compound; space group; case; experiment; functional; remark; result
tetragonal Zn₂CdTe₃; No. 119; (100) face, 4.4 Å film; -; DFT-PBEsol; -; "mean nearest-neighbour distance 2.592 Å; film thickness t from the outermost nuclear positions 2.745 Å; separation of the closest pair of atoms 2.554 Å"
zincblende AlAs; No. 216; (110) face, 10.1 Å film; AlAs (F-43m): ionisation energy 6 eV; DFT (r2SCAN); -; ionisation energy 5.62 eV
monoclinic CSi₃; No. 12; -; -; DFT (r2SCAN); -; average volume per atom 15.0 Å3/atom
orthorhombic SnCuAg₂; No. 31; (100) face, 4.7 Å film; -; DFT-PBE; -; "mean nearest-neighbour distance 2.795 Å; film thickness t from the outermost nuclear positions 2.491 Å; separation of the closest pair of atoms 2.769 Å"
orthorhombic ZnCuAgPt; No. 25; -; -; optB86b-vdW; doubtful: it includes the strain energy of another functional's geometry; ΔHf -0.12 eV atom⁻¹
GeSi5N8; Pm; neutral Si vacancy (site 3 of 5), 28-atom cell; -; DFT-PBEsol; -; "avg. 1NN radial relaxation around the defect (+ outward, − inward) 0.149 Å; maximum host-atom displacement 0.187 Å"
LiNiZn2; Fm-3m; W substituting for Li, 12.5% W; -; DFT-PBEsol; -; "cell parameter a 5.798 Å; avg. dopant–NN distance (8 neighbors) 2.621 Å; ΔV/V (per-atom volumes) 0.876 %"
tetragonal Cu₃Si; No. 139; (100) face, 3.6 Å film; -; DFT-PBEsol; -; "mean nearest-neighbour distance 2.417 Å; film thickness t from the outermost nuclear positions 2.054 Å; separation of the closest pair of atoms 2.408 Å"
Lu; P63/mmc; (0001) surface, 8.0 Å film; Lu (P63/mmc): work function 3.14 eV (thermionic); r2SCAN+SOC; -; E_vac − EF 3.37 eV
skippenite (Bi₂Se₂Te); -; -; volume 29.43 Å³/atom (diffraction); PBE+D3(BJ); -; average volume per atom 29.9 Å3/atom
tetragonal Co₂B; No. 140; (101) face, 8.1 Å film; -; DFT-PBE; -; net spin moment 0.74 μB per atom
trigonal HfSeTe; No. 156; 2D slab, 2 layers; -; PBE+D3(BJ); -; "mean nearest-neighbour distance 2.735 Å; thickness d from the bottommost to the topmost atom 9.769 Å; mean layer spacing 6.394 Å"
hexagonal GaTe; P63/mmc; -; GaTe (C2/m): formation enthalpy -78 kJ/mol, or -0.40421 eV/atom (298 K, calorimetry); r2SCAN+D3(BJ); doubtful: it includes the strain energy of another functional's geometry; ΔHf -0.42 eV atom⁻¹
orthorhombic Al₂Ga₂Sb₃Bi; No. 25; -; -; PBE+D3(BJ); doubtful: it includes the strain energy of another functional's geometry; ΔHf -0.05 eV atom⁻¹
C15 V₂Ta; -; neutral N interstitial defect (Nᵢ), 24-atom cell, Ta-rich; -; DFT (r2SCAN); -; E_f -2.16 eV
triclinic SiSSe; No. 1; P substituting for Se (P_Se) (site 1 of 4), 25% P; -; DFT-PBE; -; "net spin magnetisation per cell 1 Bohr magnetons; largest local spin magnetic moment μ_spin 0.731 Bohr magnetons"
anatase HfO₂; -; (001) face, 5.3 Å film; -; DFT-PBE; -; surface energy per unit area 1.22 J/m²
ferroelectric LiNbO3; R3c; (11-20) surface, 5.2 Å film; -; DFT-PBE; -; surface energy per unit area 0.75 J/m²
Sc3InAlN5; Imm2; (010) surface, 4.5 Å film; -; hybrid DFT (HSE06); -; theoretical Eg 2.32 eV
zincblende BP; No. 216; neutral B vacancy (V_B), 54-atom cell; -; SCAN; doubtful; "net spin magnetisation per cell 0.185 Bohr magnetons; largest local spin magnetic moment μ_spin 0.020 Bohr magnetons"
trigonal Hg₃SeTe₂; No. 156; (11-20) face, 9.1 Å film; -; DFT-PBE; -; electron affinity (EA) 4.24 eV
TaTi3Si4; Pmmm; neutral Ti vacancy (site 1 of 3), 32-atom cell; -; DFT-PBE; -; density of states within about 0.4 eV of the Fermi energy 0.593 states/eV per atom
zircon-type ZrSiO₄; -; (110) face, 9.4 Å film; -; r2SCAN+rVV10; doubtful: it includes the strain energy of another functional's geometry; surface energy per unit area 1.63 J/m²
cubic Ag; No. 225; (111) face, 7.2 Å film; -; DFT (LDA); doubtful; density of states within about 0.2 eV of the Fermi energy 0.295 states/eV per atom
orthorhombic MoTiP; No. 31; W substituting for Mo (W_Mo) (7-fold site), 12.5% W; -; AM05; -; density of states within about 0.4 eV of the Fermi energy 0.568 states/eV per atom
trigonal GeSiCSn; No. 156; B substituting for C (B_C), 11.1% B; -; DFT-PBE; -; density of states within about 0.4 eV of the Fermi energy 0.094 states/eV per atom
trigonal MoWS₃Te; No. 156; neutral Te on the Mo site (Te_Mo), 24-atom cell, from the pure elements; -; SevenNet-0+D3(BJ) (machine-learned potential); -; E_f 3.50 eV
rocksalt YSb; No. 225; -; -; DFT-PBE; -; density of states within about 0.2 eV of the Fermi energy 0.144 states/eV per atom
monoclinic Nb₃Ta₃C₂N₄; No. 5; -; -; BLYP; -; density of states within about 0.4 eV of the Fermi energy 0.251 states/eV per atom
orthorhombic Al₂GaP₂As; No. 44; -; -; DFT-PBE; -; average volume per atom 21.7 Å3/atom
tetragonal Al₂GaInN₄; No. 111; neutral In vacancy (V_In), 64-atom cell; -; DFT-PBEsol; -; "net spin magnetisation per cell 3 Bohr magnetons; largest local spin magnetic moment μ_spin 0.451 Bohr magnetons"
monoclinic MgAs₂O₆; No. 12; -; -; PET-OMat-S (machine-learned potential); -; "Hill shear modulus 33.33 GPa; aggregate Young's modulus Y (VRH) 83.15 GPa; highest zone-center phonon frequency of the computed cell 927.2 cm⁻¹; isotropic Poisson ratio (VRH) 0.247; longitudinal wave velocity of the polycrystalline aggregate 5.110 km s⁻¹; polycrystalline transverse sound velocity 2.961 km s⁻¹"